First-principles data

Q: What does HSE06 give for a two-dimensional crystal of Pt3 S1 Se4 Te1 (remark: doubtful)?
A: The electron affinity is 4.5 eV.

Task: estimate the SCAN result for the (11-20) facet of Al1 In1 Sb2 (space group #160) (9.1 Å slab).
Answer: electron affinity 3.9 eV

Q: What does PBEsol give for the (100) facet of B1 S3 Sc1 (space group #119) (3.4 Å slab)?
A: The electron affinity is 4.5 eV.

Q: What does PBEsol give for the (010) facet of Hf1 O4 Zr1 (space group #11) (7.1 Å slab)?
A: The electron affinity is 2.4 eV.

Task: estimate the HSE06@PBE result for a two-dimensional crystal of Br6 Ge1 Zn1 (space group #146) (5 layers thick) (remark: doubtful).
Answer: electron affinity 5.4 eV

Task: estimate the WC result for the (11-20) facet of Cd2 Hg1 S2 Se1 (space group #156) (6.4 Å slab).
Answer: electron affinity 4.5 eV

Q: What does LDA give for a sheet of α-PtO2 (space group P-3m1) (1 layer)?
A: The electron affinity is 5.6 eV.

Q: What does PBE+D3 give for a sheet of gamma-In2S3 (space group P-3m1) (1 layer)?
A: The electron affinity is 5.8 eV.

Q: What does LDA give for the (100) facet of Mg1 O3 Si1 (space group #12) (20.7 Å slab)?
A: The electron affinity is 3.7 eV.

Q: What does PBEsol give for the (11-20) surface of Ga2AlAsSb2 (space group P3m1) (6.4 Å film)?
A: The electron affinity is 4.8 eV.

Q: What does HSE06@PBE give for the (010) facet of Nb1 O5 Ta1 (space group #11) (9.6 Å slab)?
A: The electron affinity is 3.3 eV.

Task: estimate the PBEsol result for the (010) facet of orthorhombic MgGeN2 (6.6 Å slab).
Answer: electron affinity 3.4 eV

Task: estimate the r2SCAN result for the (0001) facet of beta-Si3N4 (5.8 Å slab).
Answer: electron affinity 3.6 eV
When Si3N4 (amorphous) is measured, the electron affinity is 2.1 eV.

Task: estimate the PW91 result for the (010) surface of Cd3ZnSe2Te2 (space group Cm) (11.1 Å film).
Answer: electron affinity 4.2 eV

Task: estimate the PBE+D4 result for the (110) facet of Ga1 P1 (15.4 Å slab).
Answer: electron affinity 4.2 eV
Experiment gives the (110) surface of Ga1 P1 (F-43m) an electron affinity of 3.74 eV ((110) face, photoemission ionisation energy less the band gap).

Q: What does PBEsol+D3 give for the (010) facet of Al2 Li1 Na1 Se4 (space group #20) (9.6 Å slab)?
A: The electron affinity is 3.3 eV.

Task: estimate the rev-vdW-DF2 result for a two-dimensional crystal of S3 Se2 Te1 W3 (space group #8) (2 layers thick) (remark: doubtful).
Answer: electron affinity 5.4 eV

Q: What does LDA give for a two-dimensional crystal of orthorhombic GeSe (3 layers thick)?
A: The electron affinity is 3.9 eV.
In the lab, GeSe (Pnma) shows an electron affinity of 4.27 eV (ionisation energy less the band gap).

Task: estimate the PBE result for the (10-10) facet of Ag1 F2 H1 (space group #166) (6.7 Å slab).
Answer: electron affinity 5.4 eV

Task: estimate the LDA result for the (001) surface of MgTa2O6 (space group P42/mnm) (9.2 Å film).
Answer: electron affinity 5.4 eV

Q: What does HSE06@PBE give for the (001) facet of monoclinic HfO2 (space group #14) (13.2 Å slab)?
A: The electron affinity is 2.8 eV.
Measurements on HfO2 (phase not stated) find an electron affinity of 2.7 eV.

Task: estimate the rVV10 result for a sheet of AgNO2 (space group Imm2) (1 layer).
Answer: electron affinity 5.3 eV

Task: estimate the HSE06@PBE result for the (110) facet of cubic GaN (7.9 Å slab).
Answer: electron affinity 3.9 eV
Measurements on GaN (P63mc) find an electron affinity of 4.1 eV.

Q: What does PBEsol give for the (110) facet of Al1 N2 Sc1 (space group #123) (8.6 Å slab)?
A: The electron affinity is 2.4 eV.

Task: estimate the PBE result for the (11-20) facet of Al1 As1 In2 Sb2 (space group #156) (6.6 Å slab).
Answer: electron affinity 4.5 eV

Q: What does PBE give for the (010) facet of La1 Lu1 O3 (space group #11) (7.5 Å slab) (remark: doubtful: the cells may differ in a second way, such as a distortion that only some of them made, so their differences needn't come from the stated change)?
A: The electron affinity is 1.5 eV.

Task: estimate the PBE result for the (010) facet of m-ZrO2 (13.1 Å slab).
Answer: electron affinity 1.7 eV
In the lab, ZrO2 (phase not stated) shows an electron affinity of 2.4 eV.

Task: estimate the PBE result for a (001)-oriented slab of Cl1 Na1 (t ≈ 14 Å, outermost Na atoms replaced with Li).
Answer: electron affinity 2.2 eV

Q: What does vdW-DF-cx give for the (110) facet of Si (9.6 Å slab, dangling bonds saturated with H)?
A: The electron affinity is 3.7 eV.

Q: What does PBEsol give for the (10-11) facet of O2 Ti1 (space group #154) (3.9 Å slab)?
A: The electron affinity is 4.8 eV.
In the lab, O2 Ti1 (phase not stated) shows an electron affinity of 4.2 eV (approximate, solar cell photoanode).

Task: estimate the LAK result for the (11-20) surface of MgSnN2 (space group P3m1) (5.1 Å film).
Answer: electron affinity 4.8 eV

Q: What does r2SCAN give for the (11-20) surface of Cd2Hg2SeTe3 (space group R3m) (4.6 Å film)?
A: The electron affinity is 3.7 eV.